Calculated properties

DFT-LDA predicts that Hf<sub>2</sub>MoNi (P4/mmm) (on the lattice of Hf2MoPd) has a calculated bandgap of 0.00 eV.
r²SCAN gives PoO<sub>2</sub> (Fm-3m) (+3% biaxial strain in the (001) plane) a strain energy per atom of 28.87 meV/atom and an average in-plane normal stress (+ tensile, − compressive) of 10.94 GPa.
GGA-PBEsol predicts that stannite-type Cu<sub>2</sub>CdGeTe<sub>4</sub> (-1.6% uniaxial strain along [001]) has a strain energy per atom of 0.801 meV/atom and an axial stress under uniaxial loading (tensile positive) of -0.563 GPa.
GGA-PBEsol predicts that TaGeSi (P4/mmm) has a density of states within about 0.2 eV of the Fermi energy of 0.267 states/eV per atom, a polarization-averaged intraband plasma energy of 5.454 eV, an ab-plane unscreened plasma frequency of 5.825 eV, a Drude plasma energy ħω_p along the c axis of 4.622 eV, a mean ρ<sub>0</sub> × λ over crystal directions of 13.60 10⁻¹⁶ Ω m² and a (ρλ)_ab of 12.30 10⁻¹⁶ Ω m².
r²SCAN predicts that Br₂Cl₂F₄KRb₃ (#38) has an average electron effective mass of 1.47 mₑ.
r²SCAN predicts that oxide argyrodite Li<sub>6</sub>PO<sub>5</sub>Br (remark: without LO-TO splitting) has a highest optical phonon frequency at Γ of 1032 cm-1.
r²SCAN gives orthorhombic tridymite (SiO<sub>2</sub>) (C222<sub>1</sub>) (-2% uniaxial strain along [001]) a volume per atom of 14.6 Å3/atom. When unstrained SiO2 (C2221) is measured, the volume is 15.08 Å³/atom (diffraction).
r²SCAN gives Zn<sub>2</sub>Cd<sub>4</sub>Te<sub>5</sub>Se (Cm) a calculated bandgap of 1.15 eV.
GGA-PBEsol gives BaSrLuAsO<sub>6</sub> (F-43m) a Hill shear modulus of 91.46 GPa, an E<sub>Hill</sub> of 230.2 GPa, a maximum phonon frequency at Γ (simulation cell) of 765.4 cm-1, a polycrystalline Poisson's ratio ν (Hill average) of 0.258, a polycrystalline longitudinal sound velocity of 6.206 km/s and an isotropic aggregate V<sub>S</sub> of 3.543 km/s.
r²SCAN gives Ti<sub>3</sub>Bi (P6<sub>3</sub>/mmc) a density of states within about 0.4 eV of the Fermi energy of 1.288 states/eV per atom and a maximum phonon frequency at Γ (simulation cell) of 253.8 cm-1.
r2SCAN+SOC gives PdAg<sub>3</sub> (Pm-3m) a ⟨v<sub>F</sub>⟩ of 9.708 10⁵ m/s.
HSE predicts that ReO3-type WO<sub>3</sub> (+3.6% biaxial strain in the (111) plane) has a volume per atom of 13.9 Å3/atom. Measurements on unstrained WO3 (P21/c) find a volume of 13.24 Å³/atom (diffraction).
HSE predicts that BeGePAs (I2<sub>1</sub>2<sub>1</sub>2<sub>1</sub>) has a calculated smallest direct gap of 1.787 eV.
GGA-PBEsol gives CuTaN<sub>2</sub> (R-3m) (remark: doubtful: the gap is so narrow that the bands may be inverted) a harmonic mean of the directional hole effective masses of 0.739 mₑ.
HSE predicts that In2Ga3As4Sb (Cm) (on the lattice of In2Al3As4Sb) has a calculated smallest direct gap of 0.629 eV.
HSE gives zinc-blende Si<sub>0.5</sub>Ge<sub>0.5</sub> (F-43m) (+1.5% shear strain between [001] and [110]) a calculated smallest direct gap of 2.508 eV.
r²SCAN predicts that In<sub>3</sub>AlNSb<sub>3</sub> (Amm2) has a density of 5.551 g cm⁻³, a mean nearest-neighbour distance of 2.426 Å, a cell length a of 4.232 Å, a b of 8.643 Å, a unit-cell parameter c of 12.28 Å and an average N-site bond length (4 nearest neighbors) of 2.304 Å.
SOGGA predicts that Sn₄SSeTe₂ (R3m) (under biaxial strain of +3.6% in the (11-20) plane) (remark: doubtful: the cells may differ in a second way, such as a distortion that only some of them made, so their differences needn't come from the stated change) has a min. optical phonon freq. at Γ (imag. as negative) of 40.27 cm-1.
r²SCAN gives Ga<sub>4</sub>B<sub>2</sub>As<sub>3</sub>Sb<sub>3</sub> (P3m1) (+1% biaxial strain in the (0001) plane) a strain component in the direction normal to (0001) of -0.385 %.
r2SCAN+rVV10 gives Mg4Se3O (P-43m) a volume per atom of 21.4 Å3/atom.
r²SCAN predicts that Mg<sub>2</sub>As<sub>2</sub>O<sub>7</sub> (C2/m) (at 15 GPa) has a min. optical phonon freq. at Γ (imag. as negative) of -119.1 cm-1.
r²SCAN predicts that Ti2Hg (I4/mmm) has a volume per atom of 18.0 Å3/atom.
HSE gives L12 Fe<sub>3</sub>Al a net magnetization of 2.08 μB per atom. When Fe3Al (Fm-3m) is measured, the saturation moment per atom is 1.3 μB.
r²SCAN predicts that Co<sub>4</sub>Hf<sub>3</sub>Ga (Im-3m) has a net magnetization of 0.38 μB per atom.
EAM (force field) gives PdAl<sub>2</sub> (Fm-3m) (+6.75% shear strain between [110] and [001]) a min. optical phonon freq. at Γ (imag. as negative) of 203.7 cm-1.
HSE gives In<sub>2</sub>AlN<sub>3</sub> (P-3m1) a calculated smallest direct gap of 2.291 eV.
DSH predicts that MgZn<sub>2</sub>Te<sub>3</sub> (Cmc2<sub>1</sub>) has a calculated bandgap of 3.00 eV.
CHGNet 0.3.0 (machine-learned potential) gives Ba3SrO4 (Pm-3m) (+1.5% shear strain between [110] and [001]) a strain energy per atom of 0.405 meV/atom and a τ<sub>shear</sub> of 0.406 GPa.
TM predicts that ilmenite-type CaPbO<sub>3</sub> has an E<sub>form</sub> of -1.89 eV atom⁻¹.
HISS predicts that NbAg<sub>2</sub>Cu (P4/mmm) (on the lattice of NbRu2Cu) has a calculated bandgap of 0.00 eV.
r2SCAN+rVV10 gives MoWIrNi (Fmmm) an E<sub>form</sub> of -0.11 eV atom⁻¹.
GGA-PBEsol gives Li<sub>3</sub>As (Fm-3m) an E<sub>form</sub> of -0.70 eV atom⁻¹. As measured, Li3As (P63/mmc) has a formation enthalpy of -340 kJ/mol.